First-principles data

| crystal | symmetry | case | observed | functional | result |
|---|---|---|---|---|---|
| RbHg$_{2}$F$_{6}$ (rubidium mercury fluoride) | Fm-3m | - | - | r2SCAN | mass density 5.86 g/cm^3; E$_{compound}$ − E$_{competing}$ phases 37 meV per atom; E$_{coh}$ per atom 2.56 eV per atom; density of states at the Fermi level 0.25 per eV per atom |
| rubidium iron molybdate | P-3m1 | - | - | r2SCAN+U | smaller of the donor d-orbital contribution to the VBM and the acceptor d-orbital contribution to the CBM 4 % |
| Fe$_{2}$GeO$_{5}$ | I4$_{1}$/amd | - | - | r2SCAN+U | heat of formation -1.71 eV per atom |
| Rb$_{2}$NaYF$_{6}$ (rubidium sodium yttrium fluoride) | I4/m | - | - | r2SCAN+rVV10, fully quasi-harmonic | fully quasi-harmonic mean linear thermal expansivity at T = 300 K computed with r2SCAN 36.1 ppm/°C |
| MnHf(BO3)2 | R-3 | - | - | PBE | maximum on-site magnetic moment 4.25 μ_B; saturation magnetization 0.00 T; energy advantage of parallel spin alignment over the best alternative arrangement -3 meV per magnetic atom |
| CuPdPtS$_{3}$ (copper palladium platinum sulfide) | Imm2 | - | - | r2SCAN | net spin moment 0.00 μB per atom |
| ZnLi2B2O5 | Cm, #8 | - | - | r2SCAN | heat of formation -2.32 eV per atom |
| YMg$_{2}$Cr$_{3}$S$_{8}$ (yttrium magnesium chromium sulfide) | R-3m | - | - | r2SCAN | maximum on-site magnetic moment 2.80 μ_B; saturation magnetization 0.00 T; energy advantage of parallel spin alignment over the best alternative arrangement -2 meV per magnetic atom |
| MgCoGe (magnesium cobalt germanide) | P4/nmm | ISPIN = 1 | - | r2SCAN | heat of formation -0.21 eV per atom |
| LiMgP (lithium magnesium phosphide) | P6$_{3}$mc | - | LiMgP (cubic MgAgAs type (C1b, half-Heusler), F-43m): band gap 2.3 eV (powder, 300 K, UV-Vis diffuse reflectance) | r2SCANh | calculated electronic band gap 2.62 eV |
| Ba2Mn2AsP3 | Imm2 | - | - | r2SCAN | mass density 4.80 g/cm^3; E$_{compound}$ − E$_{competing}$ phases 61 meV per atom; E$_{coh}$ per atom 3.92 eV per atom |
| LaPt3Si2 | P6/mmm | - | - | r2SCAN | heat of formation -0.94 eV per atom |